First-principles data

Crystal	Space group	Case	Method	Remark	Maximum zone-center phonon frequency (no LO-TO splitting) [1/cm]	expt.
2H-YCuO2	-	+1.6% axial strain in the [0001] direction	r2SCAN+D3(BJ)-ATM	without LO-TO splitting	718	-
GeSc2Te4	R-3m	(0001)-plane biaxial strain: +0.5%	r2SCAN+rVV10	without LO-TO splitting	247	-
beryllium sulfide	P-3m1	-	rev-vdW-DF2	without LO-TO splitting	584	-
Ca2CdIBr5	Cm	-	rVV10	without LO-TO splitting	228	-
CdAl2	Fm-3m	-	vdW-DF	without LO-TO splitting	183	-
ZnAlBO4	I-4	pressurized to 12 GPa	GGA-PBEsol	without LO-TO splitting	996	-
ZnNi2Ga	P4/mmm	-	PET-OMat-S (machine-learned potential)	without LO-TO splitting	254	-
cubic lanthanum ferrite	-	-	rVV10+U	without LO-TO splitting	586	LaFeO3 (Pnma): highest zone-centre phonon = 642 cm⁻¹ (at 80 K, by Raman scattering, on a powder)
ordered Cs0.25Na0.25K0.5I	P2/m	-	GGA-PBEsol	without LO-TO splitting	129	-
barium germanate	R-3	(11-20)-plane biaxial strain: +0.5%	r²SCAN	without LO-TO splitting	692	-
ordered Mg0.75Hg0.25S	Cmmm	-	PBEsol+D3	without LO-TO splitting	331	-
Ti5In	P-62m	-	r²SCAN	without LO-TO splitting	258	-
hawleyite (cadmium sulfide)	-	(111)-plane biaxial strain: +2%	r²SCAN	without LO-TO splitting	221	CdS (F-43m): highest zone-centre phonon = 246 cm⁻¹ (film, 4.1 nm, 100 K, in situ resonant Raman)
MgIrGa	I4mm	-1% biaxial strain in the (001) plane	PET-OMat-S (machine-learned potential)	without LO-TO splitting	304	-
gamma-titanium aluminide	-	+2.4% [001]/[110] shear strain	HSE	without LO-TO splitting	306	-
HfTa2C2	Immm	-	r²SCAN	without LO-TO splitting	649	-
BeCdZn2Te4	P-4m2	-	PET-OMat-S (machine-learned potential)	without LO-TO splitting	438	-
ordered MoS0.5SeTe0.5	Pm	(001)-plane biaxial strain: +2%	HSE06+D3	without LO-TO splitting	411	-
BaNbCuAs2	I-4m2	-	MACE-MPA-0 (machine-learned potential)	without LO-TO splitting	213	-
gamma′-Pt3Al	-	(110)-plane biaxial strain: +1.6%	DFT-LDA	without LO-TO splitting	237	-
Al2Se2Te	I41md	-1.5% axial strain in the [100] direction	r²SCAN	without LO-TO splitting	435	-
sodium ozonide	P21	-	HSE	doubtful: it relaxed to a cell whose proportions differ from the given one's by over 8%; without LO-TO splitting	1135	-
ScHOSe	P21/m	-	MACE-MPA-0 (machine-learned potential)	without LO-TO splitting	3294	-
Hf2Zr2O	P4/mmm	-	GGA-PBEsol	without LO-TO splitting	466	-